LiNbO3 (R3c): calculated and measured properties

Band gap: calculated: r²SCAN 3.97 eV; PBE 3.47 eV; vdW-DF-cx 3.33 eV; LDA 3.50 eV; HSE06@PBE 5.49 eV | expt.: 4.0 eV (approximate); 3.81 eV (optical gap, powder, direct allowed Tauc fit, UV-Visible Tauc plot); 3.81 eV (optical gap, optical absorption); 3.7 eV (optical gap, 298 K)
Density: calculated: LDA 4.839 g/cm³ | expt.: 4700 kg/m³, or 4.7 g/cm³ (single crystal, trigonal 3m); 4.64 g/cm³ (trigonal, X-ray density)
Lattice constant a: calculated: LDA 5.067 Å | expt.: 5.147 Å (trigonal R3c, 298 K)